DFT results

[LDA] alpha-Si3N4 [P31c] (remark: doubtful: it includes the strain energy of another functional's geometry): E_form = -1.6 eV atom⁻¹ [observed: formation enthalpy -828.9 kJ/mol (α)]
[r²SCAN] CsI3 [Pnma]: E_form = -1.1 eV atom⁻¹ [observed: formation enthalpy -361 kJ/mol, or -0.935 eV/atom (orthorhombic)]
[GGA-PBE] FePtGeSi [P21] (remark: doubtful): E_form = -0.3 eV atom⁻¹
[PET-OMat-S+D3(BJ) (machine-learned potential)] Al3GaTe4, 2D slab: E_form = -0.2 eV atom⁻¹
[GGA-PBEsol] hexagonal CdS: E_form = -0.6 eV atom⁻¹ [observed: formation enthalpy -162 kJ/mol (α (hexagonal), 298 K)]
[PET-MAD-S 1.6 (machine-learned potential)] Na4Ag2SbAs [Amm2]: E_form = -0.5 eV atom⁻¹
[MACE-MPA-0+D3(BJ) (machine-learned potential)] RuAl2 [I4/mmm]: E_form = -0.7 eV atom⁻¹
[WC] Fe4CoPt2Ni [Amm2] (remark: doubtful: it includes the strain energy of another functional's geometry): E_form = -0.1 eV atom⁻¹
[r²SCAN+rVV10] Cs2SiF6 [Fm-3m] (remark: doubtful: it includes the strain energy of another functional's geometry): E_form = -3.5 eV atom⁻¹ [observed: formation enthalpy -2801 kJ/mol (298 K)]
[PET-OMat-S (machine-learned potential)] GeSb2Se4 [R3m], 2D slab, 1 layer (remark: doubtful: it includes the strain energy of another functional's geometry): E_form = -0.2 eV atom⁻¹
[PBEsol+D3(BJ)] RbAuS [Cmcm]: E_form = -0.8 eV atom⁻¹
[SevenNet-l3i5 (machine-learned potential)] lautite (CuAsS) [Pnma]: E_form = -0.2 eV atom⁻¹ [observed: formation enthalpy -64.11 kJ/mol, or -0.2215 eV/atom (298 K, EMF with Cu+ solid electrolyte)]
[PET-OMat-S+D3(BJ) (machine-learned potential)] In3GaSb4 [P-43m]: E_form = 0.0 eV atom⁻¹
[r²SCAN] Ba2PtAuAs2 [P-6m2] (remark: doubtful: it includes the strain energy of another functional's geometry): E_form = -1.1 eV atom⁻¹
[r²SCAN] Al5SbP3As [P1] (remark: doubtful: it includes the strain energy of another functional's geometry): E_form = -0.6 eV atom⁻¹
[GGA-PBE] SnSi4Ge5 [Cm]: E_form = 0.0 eV atom⁻¹
[GGA-PBEsol] Ti7CrCN3 [C2]: E_form = -1.2 eV atom⁻¹
[GGA-PBEsol] NiSbSe [P213]: E_form = -0.3 eV atom⁻¹
[r²SCAN] PtAl2 [I4/mcm]: E_form = -0.7 eV atom⁻¹ [observed: PtAl2 (Fm-3m): formation enthalpy -252 kJ/mol (quoted from the de Boer and Pretorius compilations)]
[MACE-MPA-0 (machine-learned potential)] MoSi2-type Ti2Zn (remark: doubtful: it relaxed to a cell whose proportions differ from the given one's by over 8%): E_form = -0.2 eV atom⁻¹
[PET-MAD-S 1.6 (machine-learned potential)] TiSSe [R3m], 2D slab, 1 layer (remark: doubtful: it includes the strain energy of another functional's geometry): E_form = -1.2 eV atom⁻¹
[GGA-PBE] LaIrSi3 [I4mm] (remark: doubtful: it includes the strain energy of another functional's geometry): E_form = -0.8 eV atom⁻¹
[PBE+D3(BJ)] LiInTe2 [P3m1] (remark: doubtful: it includes the strain energy of another functional's geometry): E_form = -0.5 eV atom⁻¹
[revPBE] K3Mo2O7I [P63/mmc] (remark: doubtful: it includes the strain energy of another functional's geometry): E_form = -2.1 eV atom⁻¹
[LAK] MgCd4HgS6 [Cm] (remark: doubtful: it includes the strain energy of another functional's geometry): E_form = -0.9 eV atom⁻¹
[rev-vdW-DF2] Li4Sc2TaNbS8 [C2/m] (remark: doubtful: it includes the strain energy of another functional's geometry): E_form = -1.6 eV atom⁻¹
[LDA] SnGe3Se2Te2 [Cm] (remark: doubtful: it includes the strain energy of another functional's geometry): E_form = -0.2 eV atom⁻¹
[GGA-PBEsol] TaMoN2 [P-6]: E_form = -0.9 eV atom⁻¹
[rSCAN] Ni3Ag [Pm-3m] (remark: doubtful: it includes the strain energy of another functional's geometry): E_form = 0.3 eV atom⁻¹
[PET-OMat-S (machine-learned potential)] zincblende GaN [F-43m]: E_form = -0.5 eV atom⁻¹ [observed: GaN (P63mc): formation enthalpy -160 kJ/mol, or -0.85 eV/atom]
[r²SCAN] Si4C [R3m]: E_form = 0.3 eV atom⁻¹
[GGA-PBE] eta2-AlCu: E_form = -0.2 eV atom⁻¹ [observed: formation enthalpy -39.9 kJ/mol (η2)]